- thorium dioxide [P4/nmm, tetragonal]: HSE06 average volume per atom 13.8 Å³/atom; vs observed: ThO2 (Fm-3m): volume = 14.57 Å³/atom (diffraction)
- cesium cadmium telluride (Cs₂CdTe₂) [Ibam, orthorhombic]: r2SCAN average volume per atom 46.5 Å³/atom
- OsReO4 [C2/m]: r2SCAN total magnetic moment per atom 0.00 Bohr magnetons per atom
- NaAg₂PS₄ [I4̄2m, tetragonal]: r2SCAN density ρ 3.68 g/cm3, E_hull (compound itself excluded from the hull) 0 meV per atom, energy of cohesion 3.28 eV/atom
- Pb₄CuO₄Br [C2/m, monoclinic]: r2SCAN+rVV10 average volume per atom 21.0 Å³/atom
- Ca-Mg-In compound Ca₂Mg₃In [P6₃/mmc, hexagonal]: r2SCAN ΔEf -0.29 eV/atom
- chalcopyrite cadmium tin arsenide [I4̄2d, tetragonal]: r2SCAN+rVV10 bulk modulus B 58 GPa
- beryllium hydroxide [I4̄3m, cubic]: r2SCAN+rVV10 average volume per atom 10.1 Å³/atom; vs observed: Be(OH)2 (P212121): volume = 7.38 Å³/atom (diffraction)
- strontium manganese nitride (Sr₂Mn₂N₃) [C2/c, monoclinic]: PBE maximum atomic magnetic moment μ_max 1.07 μ_B, saturation magnetic polarisation Js 0.00 T, ferromagnetic stabilization energy relative to the lowest competing magnetic order -58 meV per magnetic atom
- potassium mercury arsenide (KHgAs) [P6₃/mmc, hexagonal]: r2SCAN+rVV10 average volume per atom 28.9 Å³/atom; vs observed: volume = 29.24 Å³/atom (diffraction)
- Li₂B₁₁C₃ [Pm, monoclinic]: r2SCAN density ρ 2.43 g/cm3, E_hull (compound itself excluded from the hull) 170 meV per atom, energy of cohesion 5.97 eV/atom, N(EF) 0.16 per eV per atom
- thorium oxyfluoride [P2₁/m, monoclinic]: r2SCAN ΔEf -4.30 eV/atom; vs observed: ThOF2 (phase not stated): formation enthalpy = -1663.8 kJ/mol (298 K)
- cesium chromium fluoride (Cs₂CrF₆) [Fm3̄m, cubic], start: HSE06: DFT (HSE06) energy gap Eg of the HSE06 starting point for one-shot GW 3.30 eV
- Cs2MnAuF8 [P-1]: r2SCAN+U+rVV10 average volume per atom 17.6 Å³/atom
- gadolinium bismuth copper oxide (GdBiCuO₄) [Cmcm, orthorhombic]: r2SCAN average volume per atom 13.2 Å³/atom
- manganese vanadium oxide (Mn₃VO₄) [Pm3̄m, cubic]: PBE+U density ρ 5.17 g/cm3
- lanthanum ruthenium germanide (LaRuGe) [P4/nmm, tetragonal]: r2SCAN shear modulus G 37 GPa, elastic modulus (E) 94 GPa
- sodium rhodium hydride (Na₃RhH₄) [I4/mmm, tetragonal], gap: HSE06, wavelength: 589, thickness: 500: r2SCAN with independent particles and HSE06's gap, at long wavelengths zero-frequency IPA refractive index n(0) 2.26, long-wavelength birefringence in the independent-particle approximation 0.333
- Ba-Cd-Pb compound Ba₂CdPb [Fm3̄m, cubic]: r2SCAN average volume per atom 38.7 Å³/atom
- MnFeSb [P4/nmm]: r2SCAN+rVV10 total magnetic moment per atom 0.00 Bohr magnetons per atom
- ruthenium zinc silicide (Ru₂ZnSi₂) [I4/mmm, tetragonal]: r2SCAN average volume per atom 15.3 Å³/atom
- I-copper tungsten sulfide: HSE06, on the structure from HSEsol ε∞ (HSE06) 5.28
- UFeGa [P-62m]: r2SCAN total magnetic moment per atom 0.18 Bohr magnetons per atom
- wolframite-type nickel molybdate: r2SCAN+U density ρ 5.69 g/cm3, E_hull (compound itself excluded from the hull) -65 meV per atom